First-principles data

Calculations on NbKS3 (R3m, no. 160) with mBJ yield a computed direct band gap of 1.730 eV. Calculations on Al6P2AsSb3 (Pmm2, no. 25) with GGA-PBEsol yield a computed direct band gap of 0.791 eV. With GLLB-SC, we obtain for a 2D form of tin disulfide (SnS2) a computed direct band gap of 3.055 eV. With HSE06 hybrid DFT, we obtain for antarcticite (CaH12O6Cl2) a computed direct band gap of 6.679 eV. With HSE06@PBE, we obtain for AlGaAsSb (R3m, no. 160) (-2% isotropic strain within the (10-10) plane) a computed direct band gap of 0.957 eV. Measurements on MoWSe4 (alloy, P63/mmc) find a smallest direct gap of 1.6 eV (80 K, reflectance). With vdW-DF2, we obtain for MoWSe4 (P-3m1, no. 164) a computed direct band gap of 0.987 eV. Calculations on β-zinc pyrophosphate with HSE06@PBE yield a computed direct band gap of 6.116 eV. With HSE06@PBE, we obtain for ZrSi5N8 (F-43m, no. 216) a computed direct band gap of 4.787 eV. Calculations on a 2D form of ZnH2O2 with HSE06 hybrid DFT yield a computed direct band gap of 3.865 eV. With HSE06@PBE, we obtain for GaIn3Se3S (P3m1, no. 156) (biaxially strained by +1.6% in the (0001) plane, cell otherwise fixed) a computed direct band gap of 0.764 eV. With GW (G0W0@PBE), we obtain for Sn3TiO8 (I-42m, no. 121) a computed direct band gap of 2.827 eV. With GW (G0W0@PBEsol), we obtain for Sc3BN4 (P3m1) a computed direct band gap of 3.319 eV. Measurements on AlP (F-43m) find a smallest direct gap of 3.62 eV (zincblende, 298 K). With DFT-LDA, we obtain for zinc-blende aluminum phosphide a computed direct band gap of 3.229 eV. With r2SCAN meta-GGA, we obtain for Zn3CdS3Se (R3m, no. 160) (+1% isotropic strain within the (0001) plane) a computed direct band gap of 1.962 eV. With AM05, we obtain for BiAlO3 (Imma) a computed direct band gap of 1.743 eV. Calculations on Na3Cl2Br (I4/mmm) (+2% biaxial strain in the (110) plane) with HSE06@PBE yield a computed direct band gap of 5.754 eV.